DFT results

The (110) surface of AlScGaN3 (I4mm) (6.5 Å film) was studied in PW91, where its theoretical VBM–CBM gap equals 1.49 eV.
The (100) face of KLaTi2O6 (I-42m) (8.3 Å thin film) was studied in LDA, where its theoretical VBM–CBM gap equals 2.15 eV.
Within PBE, Ge2N2O (Cmc21) is found to have a theoretical VBM–CBM gap of 2.58 eV.
Within HSE06@PBE, In3AlGa2N6 (Cm) is found to have a theoretical VBM–CBM gap of 1.62 eV.
Within r2SCAN, a free-standing 2D crystal of WSSe (P-3m1) (layer number N = 1) is found to have a theoretical VBM–CBM gap of 1.84 eV. In experiments on WSSe (P3m1), the optical gap is 1.84 eV (film, 1 layer, photoluminescence band centre).
Within HSE06@PBE, In2AlSb3 (I-4m2) is found to have a theoretical VBM–CBM gap of 0.77 eV.
A (11-20) thin film of Ag (slab thickness of about 7 Å) was studied in r²SCAN+D3(BJ), where its theoretical VBM–CBM gap equals 0.00 eV.
The (11-20) face of In5PAsSb3 (R3m) (4.5 Å thin film) was studied in PBEsol+D3(BJ), where its theoretical VBM–CBM gap equals 1.40 eV.
Within HSE06@PBE, the (11-20) face of Al2CO (P-6m2) (6.9 Å thin film) is found to have a theoretical VBM–CBM gap of 3.37 eV.
Within PBE+D4, a free-standing 2D crystal of BiAlS3 (P3m1) (2 ML) is found to have a theoretical VBM–CBM gap of 0.36 eV.
Within PW91, the (100) surface of Ti2SiGe3 (C2) (6.5 Å film) is found to have a theoretical VBM–CBM gap of 0.00 eV.
Within GLLB-SC, a free-standing 2D crystal of PtSTe is found to have a theoretical VBM–CBM gap of 1.28 eV.
Zn2SeS (P-4m2) was studied in r²SCANh, where its theoretical VBM–CBM gap equals 2.89 eV.
3R-WS2 (R3m) was studied in HSE06@PBE, where its theoretical VBM–CBM gap equals 1.35 eV. When WS2 (R3m) is measured, the optical gap is 2.07 eV (3R).
Within B3LYP, K3RbH4 (Pm-3m) is found to have a theoretical VBM–CBM gap of 4.67 eV.
Within HSE06@PBE, the (10-10) face of 2H-AlN (8.1 Å thin film) is found to have a theoretical VBM–CBM gap of 3.82 eV. Measurements on bulk AlN (adamantine, P63mc) find a band gap of 6.2 eV (300 K).
The (110) face of zinc-blende CdS (18.7 Å thin film) was studied in PBE+D3, where its theoretical VBM–CBM gap equals 1.35 eV. In the lab, bulk CdS (zincblende, F-43m) shows a band gap of 2.4 eV (300 K, direct).
GeSc2SeTe3 (Imm2) was studied in PBEsol (remark: doubtful: the gap is so narrow that the bands may be crossed or inverted), where its theoretical VBM–CBM gap equals 0.09 eV.
Within HSE06, YAl3P4 (Cm) is found to have a theoretical VBM–CBM gap of 2.36 eV.
The (11-20) surface of In2AlP2As (P3m1) (10.4 Å film) was studied in rev-vdW-DF2, where its theoretical VBM–CBM gap equals 1.10 eV.
Within LDA, Ca2N (R-3m) is found to have a theoretical VBM–CBM gap of 0.00 eV.
The (110) face of zinc-blende BN (7.7 Å thin film) was studied in PBEsol, where its theoretical VBM–CBM gap equals 2.35 eV. Experiment gives bulk BN (zinc blende, F-43m) a band gap of 6.1 eV (indirect).
Within PBEsol+U, the (101) face of NiO (P42/mmc) (4.9 Å thin film) is found to have a theoretical VBM–CBM gap of 1.03 eV. In experiments on bulk NiO (rocksalt, Fm-3m), the band gap is 4.2 eV.
Within HSE06, CrOCl (Pmmn) is found to have a theoretical VBM–CBM gap of 3.26 eV. As measured, it has a band gap of 2.8 eV (bulk).